DFT results

[HSE06+D3] Si2H2S3 in Pnma: volume = 18.4 Å³ per atom
[r2SCAN meta-GGA] beta-SiB₃: volume = 10.2 Å³ per atom
[r2SCAN+rVV10] rhombohedral CdS in R3̄: volume = 28.6 Å³ per atom [measured: CdS (F-43m): volume = 24.81 Å³/atom (diffraction)]
[r2SCAN meta-GGA] Ba3Ir7O18 in R-3m: volume = 15.4 Å³ per atom